DFT results

At the DFT (PBEsol) level, PrYPt (space group Pnma, orthorhombic) shows a formation energy of -0.84 eV per atom.
According to r2SCAN meta-GGA, Nb7C6 (space group R-3, rhombohedral) has a formation energy of -0.69 eV per atom.
At the r2SCAN+rVV10 level, Ni3In (space group P63/mmc) shows a formation energy of -0.07 eV per atom. Experimentally, it has a formation enthalpy of -47.1 kJ/mol (at 298 K).
According to r2SCAN meta-GGA, NaZnIn2(PO4)3 (space group C2/c, monoclinic) has a formation energy of -2.26 eV per atom.
According to r2SCAN meta-GGA, Sr3Al2As4 (space group C2/c, monoclinic) has a formation energy of -1.17 eV per atom.
At the r2SCAN meta-GGA level, La31SnO32Se8S16 (space group Cm, monoclinic) shows a formation energy of -3.07 eV per atom.
At the r2SCAN meta-GGA level, Ti2InN (space group P-3m1, trigonal) shows a formation energy of -1.13 eV per atom.
According to r2SCAN meta-GGA, V2W4O17 (space group C2/m, monoclinic) has a formation energy of -2.28 eV per atom.
At the r2SCAN meta-GGA level, La3GdO4Cl4 (space group Pmm2, orthorhombic) shows a formation energy of -3.47 eV per atom.
At the r2SCAN+D4 level, HfMo6S14Cl12 (space group C2/m, monoclinic) shows a formation energy of -1.07 eV per atom.
According to r2SCAN meta-GGA, W7ReSi4 (space group P4/mmm, tetragonal) has a formation energy of -0.16 eV per atom.
At the r2SCAN meta-GGA level, Zn2Sn3Ta2O13 (space group P-1) shows a formation energy of -2.23 eV per atom.
According to r2SCAN+rVV10, Sc2HfSe5 (space group C2/m, monoclinic) has a formation energy of -1.78 eV per atom.
At the r2SCAN meta-GGA level, ZrPdZn (space group P63/mmc) shows a formation energy of -0.60 eV per atom.
At the HSE06 hybrid DFT level, AgMg6GaS8 (space group Cm, monoclinic) shows a formation energy of -1.31 eV per atom.
According to HSE06 hybrid DFT, Cu3Ta7O19 (space group P63/m, hexagonal) has a formation energy of -2.54 eV per atom.